optB86b-vdW gives niobium triselenide (P2_1/m) an enthalpy of formation of -0.7 eV/atom. r2SCAN+U predicts that CuNiF6 (R-3) has an average volume per atom of 11 A^3/atom. r2SCAN predicts that TaNb2Sn (P4_2/mmc) has an enthalpy of formation of -0.2 eV/atom. r2SCAN+rVV10 gives YThTe4I (Amm2) a total solar absorptance of a smooth, flat surface of 62 %, a plasmonic figure of merit −ε′/ε″ at 633 nm of 0.00, a reflectance at 633 nm of 25 % and a ΔR between polarizations at 633 nm of 5 points. r2SCAN+D3 gives XeCl2 (P2/c) a density of 2.87 g cm⁻³ and an energy above the lowest-energy combination of other phases of 11 meV/atom. HSE06 gives β-KBiP2Se6 a calculated bandgap of 2.5 eV. the Bethe-Salpeter equation (on r2SCAN's bands) gives Na3LiW2O8 (P1) (gap: G0W0) a lowest singlet exciton binding energy from the Bethe–Salpeter equation of 1.958 eV, an E(first bright exciton) − E(S1) of 346 meV, an energy of the first non-dark singlet exciton relative to the lowest singlet of 180 meV, a total oscillator strength of the lowest bright exciton of 0.13 per nm³, a lowest bright exciton oscillator strength for optimally polarised light of 0.4 per nm³ and an exciton singlet–triplet splitting of 414.5 meV. HSE06 gives MgCdSn2O6 (R3) a calculated bandgap of 3.2 eV. PBE gives titanium monosilicide (P2_13) a density of 4.10 g cm⁻³, an energy above the lowest-energy combination of other phases of 282 meV/atom, an E_coh of 5.41 eV/atom and a total DOS at the Fermi energy of 0.99 per eV per atom. Measurements on TiSi (FeB type, Pnma) find a density of 4.34 g/cm³. phonons alone in r2SCAN, at 300 K predicts that LaThBeSi3 (Fmmm) has a r2SCAN electron mean free path at room temperature of 6.3 nm. PBEsol, quasi-harmonic to first order predicts that HfMoSb4 (Cm) has an average linear thermal expansion coefficient at room temperature (PBEsol) of 8.8 ×10⁻⁶ K⁻¹, a DFT-PBEsol average linear TEC in the range 300–1000 K of 9.1 ×10⁻⁶ K⁻¹ and a mode-averaged Grüneisen parameter at room temperature calculated with the PBEsol functional of 1.46. isotropic Eliashberg theory in PBEsol gives CsCl-type MgAu an isotropic Eliashberg Tc of 0.0 K. r2SCAN predicts that ThCO4 (I41/amd) has an enthalpy of formation of -2.6 eV/atom. an optimally tuned hybrid with spin-orbit coupling predicts that MgSnN2 (I-42d) has a calculated bandgap of 2.4 eV. As measured, MgSnN2 (alloy, Fm-3m) has a band gap of 2.3 eV. r2SCAN+rVV10 predicts that HfSiSe (P4/nmm) has a magnetic moment per atom of 0.0 μ_B/atom. r2SCAN gives Ra2PdZrO6 (R3m) a density of 8.08 g cm⁻³, an energy above the lowest-energy combination of other phases of 1 meV/atom and an E_coh of 5.54 eV/atom.